Simulation summary

Calculations on Li5BiS4 (space group Immm) with HSE06 yield a theoretical Eg (direct) of 2.69 eV.

Calculations on Ge1 Hf3 O8 (space group I-42m, tetragonal) with HSE06 yield a theoretical Eg (direct) of 6.59 eV.

With HSE06, we obtain for Au2 Ba1 S2 (space group I41/amd, tetragonal) a theoretical Eg (direct) of 2.49 eV. In the lab, it shows an optical gap of 2.49 eV (at an unstated temperature).

Calculations on Cl2 Si1 Y2 (space group R-3m, rhombohedral) with HSE06 yield a theoretical Eg (direct) of 0.89 eV.

With HSE06, we obtain for CaLaMgTaO6 (space group Pc) a theoretical Eg (direct) of 5.90 eV.

Calculations on K1 Nd1 Te3 Zn1 (space group Cmcm, orthorhombic) with HSE06 (remark: 4f levels left out) yield a theoretical Eg (direct) of 2.05 eV.

Calculations on Al3 B4 O12 Sm1 (space group R32, rhombohedral) with HSE06 (remark: 4f levels left out) yield a theoretical Eg (direct) of 7.33 eV.

Calculations on Sn3GeO8 (space group P3221) with HSE06 yield a theoretical Eg (direct) of 4.00 eV, a volumetric mass density of 4.51 g/cm3 and a decomposition energy (negative if stable) of 264 meV atom⁻¹.